Computed values

formula	symmetry	system	theory	volume [Å^3/atom]	experimental value
zinc-blende ZnO	-	-	PET-MAD-S 1.6+D3(BJ) (machine-learned potential)	11.7	ZnO (P63mc): volume = 11.90 Å³/atom (293 K, diffraction)
Na2O	Fm-3m	-2.4% uniaxial strain along [111]	GGA-PBE	14.4	unstrained Na2O (Fm-3m): volume = 14.25 Å³/atom (diffraction)
AlZr	P4/mmm, tetragonal	-	GGA-PBEsol	18.7	-
Ta<sub>6</sub>Ti	R-3, rhombohedral	ε<sub>biax</sub> = +1.5% in the (0001) plane	PET-OMat-S (machine-learned potential)	18.3	-
Ba<sub>3</sub>Nb<sub>2</sub>O<sub>9</sub>Sr	P-3m1, trigonal	-	MACE-MPA-0 (machine-learned potential)	16.4	Ba3Nb2O9Sr (P63/mmc): volume = 16.33 Å³/atom (diffraction)
HfN<sub>4</sub>TiZr<sub>2</sub>	Pmm2, orthorhombic	ε<sub>biax</sub> = +1.5% in the (001) plane	r²SCAN	11.6	-
Al<sub>2</sub>BaO<sub>6</sub>Ti	R32, rhombohedral	-	GGA-PBE	11.2	-
beta-trisilicon tetranitride	P6<sub>3</sub>/m, hexagonal	uniaxially strained by -1% along [0001]	SevenNet-0 (machine-learned potential)	10.6	unstrained Si3N4 (P63/m): volume = 10.39 Å³/atom (200 K, diffraction)
NbO<sub>4</sub>S<sub>2</sub>Sr<sub>2</sub>Zr	I4/m, tetragonal	-	MACE-MPA-0 (machine-learned potential)	16.9	-
YScInN3	P-3m1	P-3m1 order with 0% unlike pairs	PET-OMat-S (machine-learned potential)	13.1	-
AsGa<sub>4</sub>N<sub>3</sub>	Pmm2, orthorhombic	-	SevenNet-l3i5 (machine-learned potential)	14.0	-
kalsilite (AlKO<sub>4</sub>Si)	P6<sub>3</sub>, hexagonal	ε<sub>biax</sub> = -1% in the (11-20) plane	GGA-PBEsol	14.3	unstrained AlKO4Si (P63): volume = 14.32 Å³/atom (diffraction)